DFT results

We ran DFT-PBEsol on ordered Ge0.5Si2Sn0.5C2 (space group Imm2) (+3% biaxial strain parallel to (001), zero out-of-plane strain) (remark: doubtful: the k-mesh, or the interpolation on it, may be too coarse) and found that its near-Fermi-level density of states (DOS, window half-width ≈ 0.2 eV) is 0.142 states/eV per atom. When LiInPI (space group R3m) (at 0.5 GPa) is calculated with PBE+D3(BJ), the CBM effective mass is 0.38 m_e. When VGeSi (space group I4mm) (using the WGeSi cell parameters) is calculated with DFT-PBE, the near-Fermi-level density of states (DOS, window half-width ≈ 0.2 eV) is 0.445 states/eV per atom and the mean Fermi speed is 4.773 10⁵ m/s. When CaCu5-type GdCo5 (-1.5% uniaxial strain parallel to [0001]) is calculated with DFT-PBE, the near-Fermi-level density of states (DOS, window half-width ≈ 0.2 eV) is 1.684 states/eV per atom, the spin polarization ratio near the Fermi energy is -78.39 %, the largest single-site spin moment (m_max) is 6.635 Bohr magnetons, the strain energy is 1.711 meV/atom and the uniaxial stress (tension positive) is -2.579 GPa. When InBSb2 (space group P-4m2) is calculated with DFT-PBE, the C44 is 34.12 GPa, the νH is 0.297, the Vickers hardness (empirical model) is 3.902 GPa, the longitudinal wave velocity of the polycrystalline aggregate is 3.933 km/s, the vt (polycrystal) is 2.113 km/s and the θD from elastic constants is 235.7 K. We ran MACE-MPA-0 (machine-learned potential) on ordered Si0.5Sn0.5 (space group P3m1) (under biaxial strain of +3% in the (0001) plane) and found that its strain energy is 13.22 meV/atom and its mean in-plane normal stress in the tension-positive convention is 2.481 GPa. When NbAg3 (space group Pm-3m) is calculated with DFT-PBE (remark: without LO-TO splitting), the top zone-centre optical mode is 137 cm^-1. When Zr3GeO8 (space group I-42m) is calculated with DFT-PBE, the a is 5.043 Å, the unit cell dimension c is 10.57 Å, the ρ_calc is 5.859 g/cc, the mean nearest-neighbor separation is 1.959 Å, the min. O–1NN distance is 1.797 Å and the largest O–ligand distance in the first coordination shell is 2.198 Å. In the lab, it shows a = 5.005, c = 10.452 Å (diffraction). When spinel magnesium chromite (uniaxially strained by -2.4% along [111], zero transverse strain) is calculated with DFT-PBEsol (remark: not the ground state), the CBM effective mass is 0.97 m_e. When MnB2 (space group P6/mmm) (at 5 GPa) is calculated with DFT-PBEsol, the a is 2.973 Å, the unit cell dimension c is 2.853 Å, the ρ_calc is 5.820 g/cc, the mean nearest-neighbor separation is 1.888 Å, the min. B–1NN distance is 1.717 Å and the largest B–ligand distance in the first coordination shell is 1.717 Å. In the lab, MnB2 (P6/mmm) at ambient pressure shows a = 3.009, c = 3.039 Å and a density of 5.3 g/cm³. We ran DFT-PBEsol on HfZrCN (space group P2/m) (started as P2/m (form 1)) and found that its shortest interatomic distance involving Zr is 2.285 Å. When Zn5SSe3Te (space group Imm2) (+1.6% biaxial strain in the (001) plane) is calculated with DFT (LDA), the calculated smallest valence-to-conduction band gap at the same k-point is 0.767 eV. We ran MACE-MPA-0 (machine-learned potential) on Sr2PtTeO6 (space group I4/m) and found that its volume per atom is 14.0 Å^3/atom. We ran DFT-r2SCAN on Mg3SeTe2 (space group Imm2) (+2.25% biaxial strain parallel to (010), zero out-of-plane strain) (remark: without LO-TO splitting) and found that its top zone-centre optical mode is 271 cm^-1. We ran DFT (LDA) on a two-dimensional (2D) nanosheet of BiSbSTe2 and found that its calculated smallest valence-to-conduction band gap at the same k-point is 1.208 eV. We ran DFT-PBEsol on SrLaFeO4 (space group Cmcm) and found that its near-Fermi-level density of states (DOS, window half-width ≈ 0.4 eV) is 0.306 states/eV per atom and its spin polarization ratio near the Fermi energy is -51.40 %.